First-principles data

* Sc3MgNi4 (R-3m, rhombohedral): r²SCAN shear modulus G 47.1 GPa, elastic modulus (E) 124 GPa, Poisson coefficient 0.31, calculated density 5.40 g/cm^3, hydrostatic bulk modulus 111 GPa, elastic anisotropy (universal index) 0.17
* CaY2Zn3 (P4/mmm, tetragonal): r²SCAN shear modulus G 33.9 GPa, elastic modulus (E) 83.9 GPa, Poisson coefficient 0.24, calculated density 4.94 g/cm^3, hydrostatic bulk modulus 53.2 GPa, elastic anisotropy (universal index) 0.43
* MgIr4 (I4/m, tetragonal): r²SCAN shear modulus G 155 GPa, elastic modulus (E) 390 GPa, Poisson coefficient 0.26, calculated density 18.3 g/cm^3, hydrostatic bulk modulus 267 GPa, elastic anisotropy (universal index) 0.30
* Y3Au2In4 (C2/m, monoclinic): r²SCAN shear modulus G 36.8 GPa, elastic modulus (E) 94.8 GPa, Poisson coefficient 0.29, calculated density 8.59 g/cm^3, hydrostatic bulk modulus 71.5 GPa, elastic anisotropy (universal index) 0.45
* LaNiCuP2 (I-4m2, tetragonal): r²SCAN shear modulus G 47.5 GPa, elastic modulus (E) 124 GPa, Poisson coefficient 0.31, calculated density 6.51 g/cm^3, hydrostatic bulk modulus 104 GPa, elastic anisotropy (universal index) 1.0
* NaCl-type ThS: r²SCAN shear modulus G 40.6 GPa, elastic modulus (E) 110 GPa, Poisson coefficient 0.35, calculated density 9.36 g/cm^3, hydrostatic bulk modulus 124 GPa, elastic anisotropy (universal index) 9.9; vs lab value: density = 9.56 g/cm³ (cubic), bulk modulus = 145 GPa (high-pressure X-ray diffraction)
* Zr2Te3 (R-3c, rhombohedral): r2SCAN+rVV10 shear modulus G 31.8 GPa, elastic modulus (E) 81.2 GPa, Poisson coefficient 0.28, calculated density 6.38 g/cm^3, hydrostatic bulk modulus 58.6 GPa, elastic anisotropy (universal index) 0.77
* VFe2Ir5 (Fmm2, orthorhombic): r²SCAN shear modulus G 128 GPa, elastic modulus (E) 334 GPa, Poisson coefficient 0.31, calculated density 17.2 g/cm^3, hydrostatic bulk modulus 287 GPa, elastic anisotropy (universal index) 0.57